crystal; symmetry; system; theory; V/N [Å³ per atom]; measured
ordered AlTe₀.₅Se₀.₅; No. 160; -; optB88-vdW; 29; -
aurostibite (AuSb₂); -; -; PET-OMAD-S (machine-learned potential); 25; volume 24.60 Å³/atom (diffraction)
high-temperature tetragonal NbO₅P; -; started as P4/nmm; PBEsol; 12; NbO5P (P4/n): volume 11.97 Å³/atom (298 K, diffraction)
MnPS₃; No. 12; -; LDA; 19; -
ordered PtGe₀.₂₅Si₀.₇₅; No. 36; -; PBEsol; 15; -
NNb; No. 109; -; LDA; 10; NNb (Fm-3m): volume 10.47 Å³/atom (diffraction)
Ge2Si3; R-3m; -; LDA; 20; -
Bi₅SbSe₄Te₅; No. 8; -2.4% biaxial strain in the (001) plane; SevenNet-l3i5+D3(BJ) (machine-learned potential); 30; -